Calculated properties

Sc2AlInO6 (space group P21/c) / HSE06 / ω_max(Γ) of the simulation cell: 712.5 cm^-1
orthorhombic LaAgInGa2 (space group Imm2) / HSE06 / calculated VBM–CBM gap: 0.00 eV
trigonal TiSiC2 (space group P3m1), at a pressure of 3 GPa / r²SCAN (remark: without LO-TO splitting) / highest-frequency Γ mode without LO–TO splitting: 760 cm^-1
rhombohedral Rb4ZnSb2 (space group R-3m) / PET-MAD-S 1.6 (machine-learned potential) / stiffness matrix element C44: 4.06 GPa / νH: 0.252 / polycrystalline longitudinal elastic wave velocity vl: 2.490 km s⁻¹ / isotropic aggregate VS: 1.433 km s⁻¹ / ΘD (elastic): 130.8 K
tetragonal Mg2SeTe (space group I-42d), under biaxial strain of -2.4% in the (001) plane / r²SCAN / strain perpendicular to the (001) plane: 3.103 %
Cs2TiBr6 (space group Fm-3m) / HSE06 / calculated VBM–CBM gap: 2.86 eV [expt.: band gap 1.8 eV (indirect)]
RbCrS2 (space group R3m) / HSE06 / a-axis lattice constant: 3.664 Å / unit-cell parameter c: 22.32 Å / crystal density: 3.871 g/cm^3 / average nearest-neighbor distance ⟨dNN⟩: 2.650 Å / mean separation ⟨d⟩ between sulfur and its 3 closest neighbors: 2.459 Å
ScGaAl2N4 (space group P3m1) / r2SCAN0 / calculated lowest direct bandgap: 5.329 eV
tetragonal Rb4K2OTe2 (space group I4/mmm) / r²SCAN / me*: 0.32 m0
NaInS2 (space group R-3m) / PBEsol (remark: without LO-TO splitting) / highest-frequency Γ mode without LO–TO splitting: 284 cm^-1 [expt.: NaInS2 (rhombohedral layered, R-3m): highest zone-centre phonon 293 cm⁻¹ (film, 300 K, Raman)]
Ga2Se2Te (space group R-3m), +1% biaxial strain in the (0001) plane / r2SCAN+rVV10 / N(E) within ~0.2 eV of EF: 0.268 states/eV per atom / energy difference ΔE with respect to the unstrained lattice: 2.132 meV/atom / half-trace of the in-plane stress tensor (compression negative): 1.395 GPa
rhombohedral CdZnS2 (space group R3m), strained +4.5% in shear between [0001] and [11-20] / HISS / calculated lowest direct bandgap: 2.891 eV / energy difference ΔE with respect to the unstrained lattice: 3.043 meV/atom / σ_shear: 0.975 GPa
tetragonal magnesium tungstate (space group I41/a) / HSE06+BSE / Eb (lowest direct exciton): 0.814 eV / index of refraction at 589 nm (excitons included): 2.217 [expt.: MgWO4 (P2/c): refractive index 1.988 (at 633 nm, least principal value, prism coupler)]
monoclinic TiRu2RhAl2 (space group P2/m) / r²SCAN / a-axis lattice constant: 4.272 Å / cell length b: 3.039 Å / unit-cell parameter c: 6.656 Å / crystal density: 8.256 g/cm^3 / average nearest-neighbor distance ⟨dNN⟩: 2.589 Å / mean separation ⟨d⟩ between titanium and its 8 closest neighbors: 2.603 Å
KY2F7 (space group Cmmm), on the lattice of KSc2F7 / HSE06+BSE / index of refraction at 589 nm (excitons included): 1.580
orthorhombic CoIn4 (space group Ccce), lattice parameters set to CoSn4 values / HSE06 / calculated VBM–CBM gap: 0.00 eV
tetragonal lithium aluminum disulfide (space group I-42d) / MS-B86bl / calculated lowest direct bandgap: 4.146 eV
rhombohedral BaLa2ZrO6 (space group R3) / PBEsol / volume: 16.6 A^3/atom
B19 TiPt, uniaxially strained by +1.5% along [001] / PBEsol / N(E) within ~0.2 eV of EF: 0.979 states/eV per atom / mean carrier speed at the Fermi energy: 3.421 10⁵ m/s / energy difference ΔE with respect to the unstrained lattice: 2.741 meV/atom / uniaxial stress (+ tensile, − compressive): 3.859 GPa
cubic ZrNbAl4 (space group F-43m), under biaxial strain of -0.5% in the (001) plane / PET-OMat-S (machine-learned potential) / lowest Γ-point phonon frequency excluding acoustic modes (imaginary reported as negative): 136.2 cm^-1
hexagonal BaTlS6I (space group P-6m2) / HISS+SOC / calculated VBM–CBM gap: 0.00 eV
tetragonal Mn2AuGe (space group P4/mmm) / r2SCAN+rVV10 / formation energy per atom: -0.17 eV per atom
L12-ordered CrPt3, ε_biax = +2.25% in the (110) plane, all other strains zero / MS2 / net magnetic moment μ: 0.68 μ_B/atom [expt.: CrPt3 (Pm-3m): net moment 0.63 μB/atom (from the magnetisation, on an annealed alloy)]
hexagonal HfTaCSb (space group P-6m2) / optB86b-vdW / formation energy per atom: -0.60 eV per atom